Calculated properties

PET-OMAD-S (machine-learned potential) run on YScN₂ (C2) finished: polycrystalline shear modulus in the Voigt-Reuss-Hill approximation = 132.4 GPa, E_VRH = 316.2 GPa
PBEsol run on MnNaAs (P4/nmm) finished: polycrystalline shear modulus in the Voigt-Reuss-Hill approximation = 28.90 GPa, E_VRH = 70.34 GPa, largest on-site spin moment = 3.321 μB, ν_H = 0.217, polycrystalline longitudinal sound velocity = 4.240 km/s [experiment: ordered moment = 4 μB (tetragonal Cu2Sb-type, powder, for Mn, neutron diffraction)]
PET-OMat-S (machine-learned potential) run on ReW₂O₉ (P4/mmm) finished: polycrystalline shear modulus in the Voigt-Reuss-Hill approximation = 127.9 GPa, E_VRH = 322.2 GPa, elastic tensor component C11 = 601.0 GPa, elastic tensor component C12 = 27.58 GPa, elastic tensor component C13 = 38.98 GPa, elastic tensor component C33 = 597.5 GPa
PET-MAD-S 1.6 (machine-learned potential) run on TiSi₂C₃ (P3m1) finished: polycrystalline shear modulus in the Voigt-Reuss-Hill approximation = 116.3 GPa, E_VRH = 289.9 GPa, elastic tensor component C11 = 388.7 GPa, elastic tensor component C12 = 94.95 GPa, elastic tensor component C13 = 86.75 GPa, elastic tensor component C33 = 399.1 GPa
PET-OMat-S (machine-learned potential) run on Ru₂WTi (P4/mmm) finished: polycrystalline shear modulus in the Voigt-Reuss-Hill approximation = 107.9 GPa, E_VRH = 282.9 GPa, elastic tensor component C11 = 413.7 GPa, elastic tensor component C12 = 146.6 GPa, elastic tensor component C13 = 192.2 GPa, elastic tensor component C33 = 356.5 GPa
MACE-MPA-0 (machine-learned potential) run on InB2PAs2 (P3m1) finished: polycrystalline shear modulus in the Voigt-Reuss-Hill approximation = 28.91 GPa, E_VRH = 77.52 GPa, elastic tensor component C11 = 121.1 GPa, elastic tensor component C12 = 37.20 GPa, elastic tensor component C13 = 74.10 GPa, elastic tensor component C33 = 140.4 GPa
PET-OMat-S (machine-learned potential) run on MoW₂VSi₈ (Cmmm) finished: polycrystalline shear modulus in the Voigt-Reuss-Hill approximation = 152.9 GPa, E_VRH = 365.5 GPa, ν_H = 0.195, polycrystalline longitudinal sound velocity = 7.294 km/s, transverse sound velocity v_t of the polycrystalline aggregate = 4.488 km/s, Debye temperature from elastic constants = 619.5 K
PET-OMat-S (machine-learned potential) run on Li₆CSe (P-6m2) finished: polycrystalline shear modulus in the Voigt-Reuss-Hill approximation = 17.94 GPa, E_VRH = 46.10 GPa, elastic tensor component C11 = 69.13 GPa, elastic tensor component C12 = 43.39 GPa, elastic tensor component C13 = 1.62 GPa, elastic tensor component C33 = 91.51 GPa
r2SCAN run on CsGeClI₂ (P4/mmm) finished: polycrystalline shear modulus in the Voigt-Reuss-Hill approximation = 13.81 GPa, E_VRH = 34.60 GPa, elastic tensor component C11 = 50.14 GPa, elastic tensor component C12 = 5.64 GPa, elastic tensor component C13 = 11.89 GPa
PET-OMat-S (machine-learned potential) run on AlSb (F-43m), on the lattice of GaSb finished: polycrystalline shear modulus in the Voigt-Reuss-Hill approximation = 28.19 GPa, E_VRH = 71.35 GPa, elastic tensor component C11 = 76.35 GPa, elastic tensor component C12 = 37.93 GPa, elastic tensor component C44 = 36.45 GPa, ν_H = 0.266 [experiment: unstrained AlSb (F-43m): shear modulus = 33 GPa (polycrystal, 298 K), Young's modulus = 83 GPa (polycrystal, 298 K), C12 = 43.4 GPa, C44 = 41.6 GPa (300 K), Poisson's ratio = 0.268 (isotropic average of measured elastic constants); unstrained AlSb (sphalerite, F-43m): C11 = 89.39 GPa (300 K, ultrasonic wave propagation)]
SevenNet-l3i5 (machine-learned potential) run on ordered In₀.₄Ga₀.₆P (R3m) finished: polycrystalline shear modulus in the Voigt-Reuss-Hill approximation = 34.67 GPa, E_VRH = 87.34 GPa, elastic tensor component C11 = 107.5 GPa, elastic tensor component C12 = 35.21 GPa, elastic tensor component C13 = 33.44 GPa, elastic tensor component C33 = 126.9 GPa
MACE-MPA-0 (machine-learned potential) run on NiPtIr₂Fe₄ (C2/m) finished: polycrystalline shear modulus in the Voigt-Reuss-Hill approximation = 93.64 GPa, E_VRH = 241.7 GPa, ν_H = 0.291, polycrystalline longitudinal sound velocity = 4.825 km/s, transverse sound velocity v_t of the polycrystalline aggregate = 2.621 km/s, Debye temperature from elastic constants = 369.1 K
PBEsol run on AlNO₄ (P3₂21) finished: polycrystalline shear modulus in the Voigt-Reuss-Hill approximation = 36.59 GPa, E_VRH = 94.84 GPa, elastic tensor component C11 = 104.9 GPa, elastic tensor component C12 = 50.07 GPa, elastic tensor component C13 = 51.50 GPa
PET-OMat-S (machine-learned potential) run on La2Ir2I (P63/mmc) finished: polycrystalline shear modulus in the Voigt-Reuss-Hill approximation = 22.67 GPa, E_VRH = 60.07 GPa, elastic tensor component C11 = 129.5 GPa, elastic tensor component C12 = 86.11 GPa, elastic tensor component C13 = 17.43 GPa, elastic tensor component C33 = 70.42 GPa
PET-OMat-S (machine-learned potential) run on GaAlAsSb (R3m) finished: polycrystalline shear modulus in the Voigt-Reuss-Hill approximation = 32.89 GPa, E_VRH = 82.32 GPa, elastic tensor component C11 = 106.5 GPa, elastic tensor component C12 = 33.40 GPa, elastic tensor component C13 = 26.67 GPa, elastic tensor component C33 = 110.6 GPa
PET-MAD-S 1.6 (machine-learned potential) run on Mo₂NbZr₃N₆ (Cm) finished: polycrystalline shear modulus in the Voigt-Reuss-Hill approximation = 150.9 GPa, E_VRH = 377.5 GPa, ν_H = 0.251, polycrystalline longitudinal sound velocity = 7.652 km/s, transverse sound velocity v_t of the polycrystalline aggregate = 4.412 km/s, Debye temperature from elastic constants = 646.7 K